DFT results

We ran rVV10 on C$_{11}$H$_{17}$NO$_3$ in #1 (uniaxially strained by -1.5% along [001]) and found that its strain energy per atom is 0.064 meV per atom and its stress along the uniaxial loading direction (positive for tension) is -0.259 GPa.
We ran PBEsol on AgCd$_2$AlSe$_4$ in #121 and found that its compression modulus is 57 GPa.
When Cu$_4$FeSi$_2$S$_7$ in #5 is calculated with MACE-MPA-0 (machine-learned potential) (remark: not the ground state), the minimum optical phonon frequency ω$_{min}$ at the Γ point (imaginary modes negative) is 65.96 cm-1.
We ran PBEsol on PbMnWO$_6$ in #149 (lattice parameters set to BaMnWO$_6$ values) and found that its second-order elastic constant C$_{44}$ is 22.37 GPa, its highest spin moment of any atom is 2.712 μB, its VRH Poisson's ratio is 0.297, its polycrystalline longitudinal sound velocity is 4.240 km/s, its transverse acoustic velocity v$_T$ in polycrystalline form is 2.277 km/s and its θ$_D$ from elastic constants is 312.5 K.
When LiFeBr$_2$I$_2$ in #5 is calculated with PBEsol (remark: doubtful), the CBM effective mass is 3.79 m0.
We ran SevenNet-0 (machine-learned potential) on Nb$_3$B$_4$ in #71 and found that its V/N is 10.6 Å3/atom. Experimentally, it has a volume of 10.97 Å³/atom (diffraction).
We ran r²SCAN on Mg2InSbO6 in R3 (-1% uniaxial strain along [0001]) and found that its V/N is 11.1 Å3/atom.
When C4H5N3O2 in P1 (at 6 GPa) is calculated with HSE06+D3, the a-axis lattice constant is 3.481 Å, the b is 5.330 Å, the cell parameter along the c axis is 6.005 Å, the D$_{calc}$ is 1.959 g/cc, the average nearest-neighbour interatomic distance is 1.166 Å and the shortest bond length from C to its first coordination sphere is 1.074 Å. Experimentally, C4H5N3O2 (P1) has a = 3.898, b = 5.723, c = 6.267 Å (single crystal, 104.8 K, single-crystal X-ray diffraction, on the paper's own axes).
We ran r2SCAN+SOC on V$_4$AlSn in #97 and found that its V/N is 15.6 Å3/atom.
When Ca$_2$HgO$_3$ in #164 is calculated with DD-PBE0, the calculated VBM–CBM gap is 2.74 eV.
When β-PbO in Pbcm is calculated with rev-vdW-DF2, the V/N is 19.7 Å3/atom. In the lab, PbO (Pbcm) shows a volume of 19.08 Å³/atom (diffraction).
When HfRu$_4$Ge$_3$ in #47 is calculated with r²SCAN, the calculated VBM–CBM gap is 0.00 eV.
When SbP in C2/m (at 0.5 GPa) is calculated with HSE06, the calculated VBM–CBM gap is 0.00 eV.
We ran PET-OMat-S (machine-learned potential) on CoAu$_3$Ta$_4$ in #164 and found that its second-order elastic constant C$_{11}$ is 166.6 GPa, its second-order elastic constant C$_{12}$ is 164.4 GPa, its second-order elastic constant C$_{13}$ is 136.7 GPa, its second-order elastic constant C$_{33}$ is 178.7 GPa and its second-order elastic constant C$_{44}$ is 71.34 GPa.
When Pt$_5$Cu in #189 is calculated with PBEsol (remark: without LO-TO splitting), the top zone-centre optical mode is 190 cm-1.
We ran HSE06 on MgNiAg$_4$Si$_2$S$_8$ in #38 (remark: doubtful: it includes the strain energy of another functional's geometry) and found that its ΔE$_f$ is -0.62 eV atom⁻¹.
We ran HSE06 on KSe3 in C2 (remark: doubtful: it includes the strain energy of another functional's geometry) and found that its ΔE$_f$ is -0.51 eV atom⁻¹.
We ran rev-vdW-DF2 on W2V2S5Te3 in P3m1 (on the lattice of W2Mo2S5Te3) and found that its DOS near E$_F$ (about ±0.4 eV) is 0.363 states/eV per atom, its spin polarisation near the Fermi level is -21.38 % and its highest spin moment of any atom is 0.674 μB.
We ran r²SCAN on FeCuGa$_2$ in #123 (remark: doubtful: it relaxed to a cell whose proportions differ from the given one's by over 8%) and found that its ΔE$_f$ is -0.04 eV atom⁻¹.
When corundum-type In$_2$O$_3$ (+6.75% shear, axes [1$\bar{1}$00] and [11$\bar{2}$0]) is calculated with HSE06, the CBM effective mass is 0.20 m0. When unstrained In2O3 (cubic, Ia-3) is measured, the electron mass is 0.3 m_e.
We ran HSE06 on In$_2$B$_2$N$_3$As in #156 and found that its calculated VBM–CBM gap is 0.00 eV.
When TiW$_2$ in #194 is calculated with PBEsol, the DOS near E$_F$ (about ±0.4 eV) is 0.600 states/eV per atom.
When W2ReSSe5 in Cm (-3% biaxial strain in the (001) plane) is calculated with r2SCAN+D3(BJ), the a-axis lattice constant is 5.507 Å, the b is 9.475 Å, the cell parameter along the c axis is 6.851 Å, the D$_{calc}$ is 9.435 g/cc, the average nearest-neighbour interatomic distance is 2.450 Å and the shortest bond length from Re to its first coordination sphere is 2.359 Å.
We ran WC on Ba2NbMoO6 in Fm-3m (remark: not the ground state) and found that its DOS near E$_F$ (about ±0.2 eV) is 0.374 states/eV per atom, its spin polarisation near the Fermi level is 8.73 % and its highest spin moment of any atom is 0.119 μB.
When Ba$_2$Pt$_2$Pd$_2$Sb$_3$ in #119 is calculated with OFR2, the DOS near E$_F$ (about ±0.2 eV) is 0.446 states/eV per atom.
We ran SCAN+rVV10 on Hf$_3$Mn$_2$Pd in #123 and found that its calculated VBM–CBM gap is 0.00 eV.
When Pd$_3$FePt$_4$ in #123 is calculated with PBEsol, the transverse acoustic velocity v$_T$ in polycrystalline form is 2.157 km/s and the θ$_D$ from elastic constants is 296.8 K.
We ran HSE06 on In3AuO6 in P-1 (at 2 GPa) and found that its calculated VBM–CBM gap is 2.64 eV.
When In$_2$Ga$_2$AsSb$_3$ in #166 (uniaxially strained by -2.25% along [0001]) is calculated with r2SCAN-L (remark: doubtful), the DOS near E$_F$ (about ±0.2 eV) is 0.605 states/eV per atom.
When La$_2$NiPtO$_6$ in #12 (parallel (FM) spin order) is calculated with r²SCAN, the net magnetic moment μ is 0.20 μ_B/atom.
We ran HSE06 on PdNi2InSb in P3m1 (+3% biaxial strain in the (0001) plane, other dimensions held) and found that its calculated VBM–CBM gap is 0.00 eV.
When In2Sn7 in P-31m is calculated with MACE-MPA-0 (machine-learned potential), the V/N is 27.5 Å3/atom.